DFT results

* PbS, sheet: DFT-PBE ionization potential (IP) 4.49 eV
* Cd2SeTe, sheet: MS2 work function 4.87 eV
* TaScSn2O6 in Fm-3m: DFT (r2SCAN) mh* (harmonic average over directions) 0.411 m_0
* Sn3Ge4Te7 in C2/m, +1.5% biaxial strain in the (010) plane: revTPSS (remark: doubtful: so small a gap may close between the k-points) theoretical energy gap 0.03 eV
* GeSb2S2Te2 in Imm2: DFT (r2SCAN) lattice parameter a 5.607 angstrom, cell parameter along the b axis 6.053 angstrom, lattice constant c 11.86 angstrom, density 5.242 g/cm3, ⟨dNN⟩ 2.583 angstrom
* Sn2S3Se in P3m1, at p = 2 GPa: PBE0@PBE theoretical energy gap 1.91 eV
* FeLi3B3O7 in P-1: PBE+U cell volume per atom 10.0 Å³/atom
* TiCoY2O6 in P4/mmm: MACE-MPA-0 (machine-learned potential) cell volume per atom 11.5 Å³/atom
* CdMgSe2 in R3m, (10-10)-plane biaxial strain: +1%: RPBE strain energy 1.159 meV atom⁻¹, direction-averaged in-plane stress σip (positive for tension) 0.642 GPa
* Sn3Co7Pd2 in P3m1: WC magnetization M 0.77 Bohr magnetons per atom
* TiHfPb2O6 in Amm2: DFT-PBEsol E_f -2.53 eV/atom
* Ba2AsSbS6 in Fm-3m: PET-OMat-S (machine-learned potential) E_f -0.83 eV/atom
* AlB3N2P2 in P3m1, +1.2% biaxial strain in the (0001) plane: PBE+D3(BJ) theoretical energy gap 0.00 eV
* AlRh in P-6m2: r²SCAN+rVV10 electronic DOS g(EF) 0.690 states/eV per atom, mean Fermi velocity ⟨vF⟩ 5.237 10⁵ m/s
* BAs in P6_3/mmc, +4.5% axial strain along [11-20] at fixed cross-section: rev-vdW-DF2 lowest optical-branch frequency at the BZ center (negative for an imaginary mode) 29.97 cm-1
* LiNbO2 in P-6m2: DFT-PBE (remark: doubtful) mean density of states in a window of roughly ±0.4 eV centred on EF 0.469 states/eV per atom
* rutile TaO2, at p = 9 GPa: DFT-PBEsol cell volume per atom 11.3 Å³/atom [expt.: TaO2 (I41/a) at ambient pressure: volume = 11.31 Å³/atom (diffraction)]
* CdZnGeSiO6 in R3: DFT (r2SCAN) E_f -2.00 eV/atom
* MgCdTe2 in I-42d: r²SCAN+rVV10 theoretical energy gap 2.13 eV
* Sn2Cu3Ag3 in Pm, under uniaxial strain of +1% in the [001] direction: DFT-PBE cell volume per atom 17.1 Å³/atom
* Al5Co2 in P6_3/mmc, (0001)-plane biaxial strain: +1.6%: DFT-PBEsol theoretical energy gap 0.00 eV
* MnNd2O4 in I4/mmm: DFT-PBE density 7.002 g/cm3, ⟨dNN⟩ 2.164 angstrom, lattice parameter a 3.918 angstrom, lattice constant c 12.59 angstrom, avg. NN distance at the Mn site (4 neighbors) 1.959 angstrom
* TiHfO4 in Pmmn: LAK theoretical direct gap Eg,dir 2.850 eV
* Ag4CuNiGe2 in Pmm2: MACE-MPA-0 (machine-learned potential) cell volume per atom 16.1 Å³/atom
* O3-VNaO2, (001) plane strained biaxially by +3%, remaining dimensions unchanged: PBE+U (remark: not the ground state) magnetization M 0.50 Bohr magnetons per atom
* SnGe3S4 in C2/m: r²SCAN+rVV10 (remark: doubtful: it includes the strain energy of another functional's geometry) E_f -0.28 eV/atom
* WZrTi2Si4 in Pm: DFT-PBEsol (remark: doubtful: it includes the strain energy of another functional's geometry) E_f -0.65 eV/atom
* VNbTa in Imma, (001)-plane biaxial strain: -2.25%: DFT-PBE distance from V to its farthest first-shell neighbor 2.617 angstrom, ε⊥ (normal to the (001) plane) 2.531 %
* SnGeSTe in R3m: rev-vdW-DF2 (remark: without LO-TO splitting) maximum zone-center phonon frequency (no LO-TO splitting) 195 cm-1
* Ga2Fe6C in P4/mmm, (100) plane strained biaxially by -3.6%, remaining dimensions unchanged: DFT-PBEsol (remark: doubtful) strain energy 51.84 meV atom⁻¹
* Rb3Lu2P3 in R-3m: PET-OMAD-S (machine-learned potential) lowest optical-branch frequency at the BZ center (negative for an imaginary mode) -41.41 cm-1
* AlOCl in Pmmn: PBE+D3(BJ) (remark: without LO-TO splitting) maximum zone-center phonon frequency (no LO-TO splitting) 794 cm-1